PBEsol gives SnPb (Fm3̄m, no. 225) a formation enthalpy of 0.1 eV per atom.

vdW-DF-cx predicts that HgSnSeTe (P4/mmm) has a formation enthalpy of -0.3 eV per atom.

PBE predicts that CsScCl₃ (P6₃/mmc, no. 194) has a formation enthalpy of -2.0 eV per atom.

r2SCAN gives HfZr2N3 (Cmcm) (remark: doubtful: it includes the strain energy of another functional's geometry) a formation enthalpy of -2.0 eV per atom.

r2SCAN predicts that Mn₆NiAlC₂ (P4/mmm, no. 123) (remark: doubtful) has a formation enthalpy of -0.2 eV per atom.

MACE-MPA-0+D3(BJ) (machine-learned potential) predicts that YAl₂N₃ (P3m1, no. 156) has a formation enthalpy of -1.3 eV per atom.

r2SCAN predicts that Ti2W2CoCu3 (I4mm) (remark: doubtful: it includes the strain energy of another functional's geometry) has a formation enthalpy of 0.1 eV per atom.

r2SCAN gives TaMo₃C₄ (Pm3̄m, no. 221) a formation enthalpy of -0.1 eV per atom.

r2SCAN predicts that HfNbCN (R3m, no. 160) has a formation enthalpy of -1.3 eV per atom.

PBEsol gives Sr₂FeOsO₆ (Fm3̄m, no. 225) (remark: doubtful: it includes the strain energy of another functional's geometry) a formation enthalpy of -2.0 eV per atom.

PBEsol gives TiMoCo₆ (P6̄m2, no. 187) a formation enthalpy of -0.2 eV per atom.

LDA gives Sn₂BiNbO₆ (Pmm2, no. 25) (remark: doubtful: it includes the strain energy of another functional's geometry) a formation enthalpy of -1.9 eV per atom.

PBEsol gives Ga3Al2As3Bi2 (R3m) a formation enthalpy of -0.1 eV per atom.

PBE gives HoNi₂Ge (Pnma, no. 62) a formation enthalpy of -0.6 eV per atom.

BLYP predicts that Fe₃PtB₄ (Pm, no. 6) (remark: doubtful: it includes the strain energy of another functional's geometry) has a formation enthalpy of 0.0 eV per atom.

r2SCAN+rVV10 gives Ta₅AlC₆ (Pmmm, no. 47) (remark: doubtful: it includes the strain energy of another functional's geometry) a formation enthalpy of -0.6 eV per atom.

PBE gives In₃Au₅O₄ (C2/m, no. 12) a formation enthalpy of -0.2 eV per atom.

revTPSS predicts that Hg3ZnSe4 (P3m1) (remark: doubtful: it includes the strain energy of another functional's geometry) has a formation enthalpy of -0.2 eV per atom.

PBE gives an isolated sheet of HfSnS₄ a formation enthalpy of -0.9 eV per atom.

r2SCAN predicts that LiScSe₂ (Imma, no. 74) has a formation enthalpy of -1.8 eV per atom.

PBEsol gives MnCoGe (P6₃/mmc, no. 194) a formation enthalpy of -0.2 eV per atom.

Experiment gives NbC (Fm-3m) a formation enthalpy of -134.9 kJ/mol (298 K). PBEsol predicts that NbC (P6₃/mmc, no. 194) has a formation enthalpy of -0.6 eV per atom.

PBE+D2 predicts that InB₅P₆ (Amm2, no. 38) (remark: doubtful: it includes the strain energy of another functional's geometry) has a formation enthalpy of 0.3 eV per atom.

As measured, Pd2In3 (P-3m1) has a formation enthalpy of -285 kJ/mol (at 300 K, by direct drop calorimetry). PET-MAD-S 1.6 (machine-learned potential) gives Pd₂In₃ (P3̄m1, no. 164) a formation enthalpy of -0.6 eV per atom.

PBE predicts that GeSi₅ (I4̄m2, no. 119) has a formation enthalpy of 0.0 eV per atom.

PW91 gives ScZn₄ (I4/mmm, no. 139) (remark: doubtful: it includes the strain energy of another functional's geometry) a formation enthalpy of -0.2 eV per atom.

PBE predicts that PdNiGe (P6₃/mmc, no. 194) has a formation enthalpy of -0.2 eV per atom.

PBE gives LaYH₂O₄ (Pm, no. 6) (remark: doubtful: it includes the strain energy of another functional's geometry) a formation enthalpy of -2.6 eV per atom.

r2SCAN predicts that Cd₇S₅Se₂ (R3m, no. 160) (remark: doubtful: it includes the strain energy of another functional's geometry) has a formation enthalpy of -0.8 eV per atom.

SevenNet-l3i5 (machine-learned potential) gives CuSn3O4 (P4mm) (remark: doubtful: it includes the strain energy of another functional's geometry) a formation enthalpy of -1.1 eV per atom.

r2SCAN predicts that Mn₆IrNi (P6̄m2, no. 187) (remark: doubtful: a missing or small moment may come from starting with too little spin, or none) has a formation enthalpy of 0.3 eV per atom.

PET-OMat-S (machine-learned potential) gives In₂GaAl₃As₆ (P3m1, no. 156) a formation enthalpy of -0.3 eV per atom.